DFT results

We ran PET-OMat-S (machine-learned potential) on orthorhombic Ag2GeS2Se (Cmc21) and found that its E_form is -0.23 eV atom⁻¹.
When a neutral Ga vacancy defect (next to 4 Ga, 2 Hf and 6 Ti) in orthorhombic HfTi5Ga6 (Immm) (supercell size: 36 atoms) is calculated with BEEF-vdW, the density of electronic states g(E) within roughly 0.4 eV on either side of the Fermi level is 0.776 states/eV per atom.
When a neutral N vacancy defect (site 6 of 6) in monoclinic ordered Sn1.5GeSi0.5N4 (Cm) (28-atom cell, chemical potentials of the pure elements) is calculated with PET-OMAD-S (machine-learned potential), the formation enthalpy is 1.28 eV.
We ran r²SCAN+SOC on a neutral Au vacancy defect (next to 6 Au, 2 Ca and 6 La) in monoclinic CaLa5Au6 (C2/m) (supercell size: 24 atoms) and found that its density of electronic states g(E) within roughly 0.4 eV on either side of the Fermi level is 0.792 states/eV per atom.
In the lab, MgGeO3 (ilmenite, R-3) shows a bulk modulus of 195 GPa. We ran MACE-MPA-0 (machine-learned potential) on MgGeO3 (Cm) and found that its bulk modulus is 108 GPa.
When a neutral Ga vacancy defect in orthorhombic SrGa2B2O7 (Cmcm) (48-atom cell, chemical potentials of the pure elements) is calculated with PBEsol+D3(BJ) (remark: doubtful: it includes the strain energy of another functional's geometry), the formation enthalpy is 10.45 eV.
When a neutral Hf-on-Ir antisite defect (site 2 of 4) in tetragonal Sc2HfIr9 (P4/mmm) (supercell size: 24 atoms) is calculated with r²SCAN, the average outward relaxation of the first-neighbor shell around the defect is 0.057 angstrom and the largest atomic shift in the host crystal is 0.186 angstrom.
When monoclinic RhClI2 (C2/m) is calculated with MS0, the calculated VBM–CBM gap is 1.55 eV.
When the (1 1 0) facet of tetragonal Hf4CN (I41md) (10.7 Å thick layer) is calculated with r²SCAN, the average nearest-neighbour interatomic distance is 2.206 angstrom, the geometric slab thickness excluding atomic radii is 9.709 angstrom and the minimum interatomic distance is 2.088 angstrom.
When Ta substituting for Nb in TiNbGaC (P-6m2) (1 in 8) is calculated with r²SCAN, the cell length a is 3.083 angstrom, the c-axis lattice parameter is 13.54 angstrom, the mean dopant–neighbour distance over the 3 closest atoms is 2.177 angstrom and the relative change in mean atomic volume is -0.129 %.
When Sb-site P in tetragonal FrNa2SbS4 (I-42m) (1 in every 4 substituted) is calculated with PBEsol, the ΔE_sub is -0.78 eV.
When Fe4Pt3Ni7 (P4/mmm) is calculated with SevenNet-0 (machine-learned potential), the E_form is -0.02 eV atom⁻¹.